{"compound": "ordered MgS₀.₂₅Se₀.₇₅", "space_group": "R3m, #160", "method": "evGW@r2SCAN", "calculated band gap [eV]": 4.87}
{"compound": "potassium lanthanum terbium sulfide K₃La₂TbS₆", "space_group": "C2/m, #12", "method": "MACE-MPA-0 (machine-learned potential)", "shear modulus (Hill average) [GPa]": 22.48, "Young's modulus (Hill average) [GPa]": 55.88, "highest zone-centre vibration of the computed cell [cm⁻¹]": 243.6, "energy of mixing from KTbS2 and KLaS2 in the R-3m structure [meV/atom]": 5.862, "Poisson's ratio (Hill average)": 0.243, "longitudinal speed of sound in a polycrystal [km/s]": 4.277}
{"compound": "Al₄Ga₂N₅P", "space_group": "P3m1, #156", "system": "+0.75% isotropic strain within the (112̄0) plane", "method": "optB88-vdW", "density of states within about 0.4 eV of the Fermi level [states/eV per atom]": 0.057}
{"compound": "AlAuSSe", "space_group": "I2₁2₁2₁, #24", "method": "DD-r2SCANH", "calculated smallest direct gap [eV]": 2.414}
{"compound": "rubidium potassium fluoride RbK₂F₃", "space_group": "Immm, #71", "method": "r2SCAN-L", "mean electron effective mass [electron masses]": 0.56}
{"compound": "SnS (tin monosulfide)", "space_group": "Pnma, #62", "system": "under uniaxial strain of -1.2% in the [001] direction", "method": "PBEsol on HSE06 bands + spin-orbit coupling", "electron mobility at 300 K (mean over directions) [cm²/(V s)]": 228.4, "electron mobility at 300 K (along the stress) [cm²/(V s)]": 60.68, "electron mobility at 300 K (across the stress, on average) [cm²/(V s)]": 312.2, "hole mobility at 300 K (mean over directions) [cm²/(V s)]": 327.2, "hole mobility at 300 K (along the stress) [cm²/(V s)]": 370.1, "hole mobility at 300 K (across the stress, on average) [cm²/(V s)]": 305.7, "measured": "SnS (Pnma): electron mobility 8.3 cm²/(V s) (polycrystal, n-type, grain-boundary scattering present); unstrained SnS (Pnma): hole mobility 90 cm²/(V s) (295 K)"}
{"compound": "Zn₅S₂SeTe₂", "space_group": "Cm, #8", "system": "+1% isotropic strain within the (001) plane", "method": "HSE06", "lattice constant a [Å]": 13.68, "lattice constant b [Å]": 4.124, "lattice constant c [Å]": 9.964, "density [g/cm³]": 4.977, "mean distance to the nearest neighbour [Å]": 2.434, "shortest distance from Zn to its first shell of neighbours [Å]": 2.350}
{"compound": "chalcopyrite CuGaSe2", "space_group": "I-42d", "system": "at 4 GPa", "method": "r²SCAN", "remark": "without LO-TO splitting", "highest zone-center phonon frequency [cm⁻¹]": 265, "measured": "CuGaSe2 (chalcopyrite, I-42d) at ambient pressure: highest zone-centre phonon 273 cm⁻¹ (single crystal, E mode, Raman)"}
{"compound": "sodium lithium yttrium phosphide NaLi₂YP₂", "space_group": "P3̄m1, #164", "system": "lattice parameters set to NaLi₂AcP₂ values", "method": "HSE06", "calculated band gap [eV]": 1.22}
{"compound": "Ti₂RuZn intermetallic", "space_group": "P4/mmm, #123", "system": "under uniaxial strain of +1% in the [001] direction", "method": "HSE06", "lowest optical phonon at the zone centre (negative if imaginary) [cm⁻¹]": 156.3}
{"compound": "Mg₄Zn₃CdIn₄ intermetallic", "space_group": "P4̄3m, #215", "method": "GGA-PBEsol", "bulk modulus [GPa]": 49}
{"compound": "LaPd₄Zn intermetallic", "space_group": "Cmmm, #65", "method": "GGA-PBEsol", "volume [Å³ per atom]": 17.6}